{"compound": "Cu2AuPtPd", "space_group": "No. 8", "method": "EAM (force field)", "atomic volume [Å³/atom]": 13.8}
{"compound": "SiBr4 (tetrabromosilane)", "space_group": "No. 121", "system": "at 1 GPa", "method": "LDA", "atomic volume [Å³/atom]": 27.9, "experimental value": "SiBr4 (P21/c) at ambient pressure: volume 33.91 Å³/atom (147 K, diffraction)"}
{"compound": "Sn6SiC", "space_group": "No. 156", "system": "ε_biax = +0.75% in the (0001) plane", "method": "HSE06", "atomic volume [Å³/atom]": 28.4}
{"compound": "NiPtSi", "space_group": "No. 156", "system": "uniaxial strain ∥ [1-100]: +1.2%", "method": "r²SCAN", "atomic volume [Å³/atom]": 13.5}
{"compound": "Ba2O5I", "space_group": "No. 5", "method": "r2SCAN+D3(BJ)-ATM", "atomic volume [Å³/atom]": 20.8}
{"compound": "B2 MnZn", "space_group": "No. 221", "method": "PBEsol", "atomic volume [Å³/atom]": 12.7, "experimental value": "volume 14.47 Å³/atom (diffraction)"}
{"compound": "Hf3NbC4", "space_group": "No. 47", "method": "MACE-MPA-0 (machine-learned potential)", "atomic volume [Å³/atom]": 12.3}
{"compound": "Pb6SSe5", "space_group": "No. 12", "system": "ε_biax = -1% in the (100) plane", "method": "GFN1-xTB (tight binding)", "atomic volume [Å³/atom]": 25.3}
{"compound": "CdNa2I4", "space_group": "No. 65", "method": "r²SCAN", "atomic volume [Å³/atom]": 37.0}
{"compound": "ReMo2Mn", "space_group": "F-43m", "method": "AM05", "remark": "not the ground state", "atomic volume [Å³/atom]": 14.2}
{"compound": "ordered CaS0.75Se0.25", "space_group": "No. 123", "system": "at 1 GPa", "method": "r²SCAN", "atomic volume [Å³/atom]": 23.5}
{"compound": "ordered Sr0.2Ca0.8O", "space_group": "No. 12", "system": "ε_biax = +0.8% in the (001) plane", "method": "r²SCAN", "atomic volume [Å³/atom]": 14.6}
{"compound": "Sc2OSeF2", "space_group": "No. 166", "method": "r²SCAN", "atomic volume [Å³/atom]": 13.2}
{"compound": "In2Ni2LaB", "space_group": "No. 123", "method": "PET-OMat-S (machine-learned potential)", "atomic volume [Å³/atom]": 17.7}
{"compound": "InSc3S6", "space_group": "No. 146", "method": "r²SCAN", "atomic volume [Å³/atom]": 21.5}
{"compound": "ReTaS3Te", "space_group": "No. 156", "method": "r2SCAN+D3(BJ)", "remark": "doubtful", "atomic volume [Å³/atom]": 20.6}